NbVAu2 (P4/mmm), -1.5% isotropic strain within the (110) plane by HSE03 → wavenumber of the lowest-lying optical phonon at the Brillouin zone centre (negative if imaginary) 77.55 1/cm
ordered Mg0.5Hg0.5BeTe2 (P-42m) by HSE06 (remark: doubtful) → electron band mass 0.16 m_0
ZrV2Ru3 (P4/mmm) by PBEsol (remark: without LO-TO splitting) → top zone-centre optical mode 298 1/cm
MgCu2Ga2S5 (Cm) by r2SCAN → directionally averaged hole effective mass (harmonic mean) 0.814 m_0, ω_max(Γ) of the simulation cell 404.6 1/cm
Ba2TiMnO6 (Fm-3m) by WC (remark: not the ground state) → largest atomic spin magnetic moment 2.550 μ_B
LiCdIrH6 (F-43m) by PET-MAD-S 1.6 (machine-learned potential) (remark: without LO-TO splitting) → top zone-centre optical mode 2114 1/cm
L12 YPd3 (Pm-3m) by HSE06 → formation energy per atom -1.08 eV atom⁻¹ [measured: formation enthalpy = -316 kJ/mol (direct synthesis calorimetry)]
BaCdGa (P63/mmc), constrained to the BaCdSn lattice by HSE06 → wavenumber of the lowest-lying optical phonon at the Brillouin zone centre (negative if imaginary) 45.40 1/cm
LaNiBi (P63/mmc), constrained to the LaNiSb lattice by LDA → magnetic moment per atom 0.00 μB per atom
Sc4Mn5RuSn2 (C2/m) by PBEsol → alloy formation enthalpy from the P-3m1 parent compounds Sc2Ru3Sn and Sc2Mn3Sn -3.573 meV atom⁻¹, Hill-averaged Poisson ratio 0.330, polycrystalline longitudinal elastic wave velocity vl 5.168 km s⁻¹, aggregate shear-wave velocity VS 2.602 km s⁻¹, Debye temperature from elastic wave velocities 348.3 K
MgCd2SeSTe (Cm), +2% isotropic strain within the (001) plane by vdW-DF2 → theoretical lowest direct band-gap energy E_dir 0.654 eV
CsNaSn2O3 (C2) by r2SCAN → formation energy per atom -1.50 eV atom⁻¹
Na6OPo2 (P-3m1) by r2SCAN → wavenumber of the lowest-lying optical phonon at the Brillouin zone centre (negative if imaginary) 56.08 1/cm, average ε∞ 5.121, long-wavelength refractive index n∞ averaged over polarisation directions 2.263
iron monoboride (Cmcm), strained +4.5% in shear between [100] and [001] by r2SCAN → density of electronic states g(E) within roughly 0.2 eV on either side of the Fermi level 0.473 states/eV per atom, average vF 3.847 10⁵ m/s, spin polarisation of the electronic states near the Fermi level -48.16 %, largest atomic spin magnetic moment 2.037 μ_B, elastic strain energy 10.75 meV atom⁻¹, shear stress 9.416 GPa [measured: unstrained FeB (Pnma): ordered moment = 1.1 μB (for Fe, 4 K, magnetisation)]
AlGaP2 (P-4m2), 1 + 1 superlattice by GFN1-xTB (tight binding) → average volume per atom 21.9 Å3/atom
Cd4SO3 (P-43m) by HSE06 → directionally averaged hole effective mass (harmonic mean) 0.364 m_0
BaBiO3 (R3) by r2SCAN → theoretical lowest direct band-gap energy E_dir 2.083 eV
Mn2AlGe (I4mm), uniaxial strain ε = +2% along [110] by HSE06 (remark: doubtful: the average over energy may be far from the value at the Fermi level itself, and can even change the other way) → density of electronic states g(E) within roughly 0.2 eV on either side of the Fermi level 0.246 states/eV per atom
BaSrZnGe (Amm2) by LDA → average volume per atom 29.7 Å3/atom
PbSi3Ge4 (R3m) by PBEsol → bulk modulus B0 64 GPa
TaCo (Pm-3m) by HSEsol (remark: not the ground state) → magnetic moment per atom 0.96 μB per atom
Cs2GeCl5I (I4mm) by HSE06 → theoretical energy gap 2.44 eV
Au3Cu (I4/mmm), +2.4% biaxial strain in the (100) plane by HSE06 → theoretical energy gap 0.00 eV [measured: unstrained Au3Cu (ordered L1_2, Pm-3m): band gap = 0 eV (metallic, no gap)]
WSiC2 (Pmc21), constrained to the TiSiC2 lattice by PBEsol (remark: doubtful: it relaxed to a cell whose proportions differ from the given one's by over 8%) → density of electronic states g(E) within roughly 0.2 eV on either side of the Fermi level 0.299 states/eV per atom